* SiO2 (silica) in C2/c: optB88-vdW average volume per atom 13.6 Å^3/atom [lab value: volume 17.22 Å³/atom (diffraction)]
* 2H-SiGe: PW91 average volume per atom 21.9 Å^3/atom
* BaSrHfTiO6 in Pmm2, biaxial ε∥ = -4.5%, (001) plane: PET-MAD-S 1.6 (machine-learned potential) average volume per atom 13.2 Å^3/atom
* SrHg in Pm-3m: MACE-MPA-0 (machine-learned potential) average volume per atom 32.8 Å^3/atom [lab value: volume 30.16 Å³/atom (diffraction)]
* SnSiO4 in P21: DFT-PBEsol average volume per atom 14.7 Å^3/atom
* FeCoB2 in Pmn21, biaxial ε∥ = -0.75%, (010) plane: DFT-PBEsol average volume per atom 7.6 Å^3/atom
* In in I4/mmm: optB88-vdW average volume per atom 27.7 Å^3/atom [lab value: volume 26.14 Å³/atom (diffraction)]
* L21 MnCu2Al: DFT (LDA) average volume per atom 12.0 Å^3/atom [lab value: volume 13.17 Å³/atom (diffraction)]
* Ti2CN in R-3m, +1% biaxial strain in the (0001) plane: GFN1-xTB (tight binding) average volume per atom 9.6 Å^3/atom
* HfPtSi in Pnma, biaxial ε∥ = +1.5%, (001) plane: PET-OMat-S+D3(BJ) (machine-learned potential) average volume per atom 16.0 Å^3/atom [lab value: unstrained HfPtSi (Pnma): volume 15.91 Å³/atom (diffraction)]
* CoAg in R-3m: DFT-PBEsol average volume per atom 13.7 Å^3/atom
* HfTiN2 in P-6m2: PW91 average volume per atom 10.7 Å^3/atom
* SnSi2Ge3 in I-4m2, biaxial ε∥ = -1.5%, (001) plane: PET-OMat-S (machine-learned potential) average volume per atom 24.0 Å^3/atom
* Ru6Ge2Si in P-6: DFT-PBEsol average volume per atom 13.8 Å^3/atom
* Ni3Cu3Sn2 in Pmm2, -1% biaxial strain in the (001) plane: DFT-PBE average volume per atom 13.6 Å^3/atom
* Ga2AlN3 in P-3m1, under 8 GPa: DFT (LDA) average volume per atom 8.6 Å^3/atom
* Ga3PAsSb in Imm2, biaxial ε∥ = +1%, (001) plane: PET-OMat-S+D3(BJ) (machine-learned potential) average volume per atom 24.1 Å^3/atom
* dolomite-type SrB2SnO6: DFT-PBE average volume per atom 12.2 Å^3/atom [lab value: volume 11.82 Å³/atom (diffraction)]
* Co2InAs in P21: DFT-PBEsol average volume per atom 13.9 Å^3/atom
* Hf4SiN3 in P63/mmc: DFT-PBEsol average volume per atom 12.9 Å^3/atom
* Ti3V2CN4 in R3m: GFN1-xTB (tight binding) average volume per atom 8.6 Å^3/atom
* GeSi5N8 in Pm, -1.5% [001] uniaxial strain: PET-MAD-S 1.6 (machine-learned potential) average volume per atom 10.6 Å^3/atom
* rock-salt KCl in Fm-3m: DFT (r2SCAN) average volume per atom 31.1 Å^3/atom [lab value: volume 30.94 Å³/atom (diffraction)]
* wurtzite AlN in P63mc: revPBE+D3(BJ) average volume per atom 10.2 Å^3/atom [lab value: volume 10.43 Å³/atom (diffraction)]